In experiments on ScB2 (P6/mmm) at ambient pressure, the volume is 10.08 Å³/atom (diffraction). AlB2-type ScB2 in P6/mmm (at 3 GPa) was studied in DFT (PBEsol), where its mean atomic volume equals 9.7 Å³/atom. Within r2SCAN meta-GGA, YAlNAs in P3m1 is found to have an enthalpy of formation of -1.32 eV per atom. In experiments on MoP (P-6m2) at ambient pressure, the density is 7.34 g/cm³. In experiments on MoP (WC type, hexagonal, P-6m2) at ambient pressure, a = 3.23, c = 3.207 Å. Within DFT (PBEsol), WC-type molybdenum phosphide (at 6 GPa) is found to have a lattice constant a of 3.177 Å, a unit-cell parameter c of 3.159 Å, a calculated density of 7.634 g/cm3, a mean nearest-neighbor separation of 2.420 Å, a minimum first-shell distance around Mo of 2.420 Å and a distance from molybdenum to the furthest atom in its first coordination sphere of 2.420 Å. Within PBE+D3(BJ), antifluorite sodium selenide (-0.5% biaxial strain in the (111) plane) is found to have an E_strain of 0.416 meV per atom and a mean in-plane normal stress in the tension-positive convention of -0.279 GPa. In the lab, Zr (P63/mmc) at ambient pressure shows a bulk modulus of 91.1 GPa. Within DFT (PBEsol), hexagonal close-packed zirconium (at 4.5 GPa) is found to have a B_0 of 113 GPa. Within DFT (PBEsol), rock-salt SrSe in Fm-3m (-1.5% biaxial strain in the (001) plane) is found to have an E_strain of 5.442 meV per atom and a mean in-plane normal stress in the tension-positive convention of -1.954 GPa. Experiment gives unstrained CdS (P63mc) a hole mass of 0.8 m_e (300 K). Within GLLB-SC, zinc-blende cadmium sulfide (-1.5% biaxial strain in the (111) plane) is found to have a direction-averaged hole mass m_h (harmonic mean) of 0.402 m0. CsCl-type CuSc was studied in DFT (PBEsol), where its total EPC strength λ equals 0.423 and its electronic mean free path ℓ at 300 K equals 4.605 nm.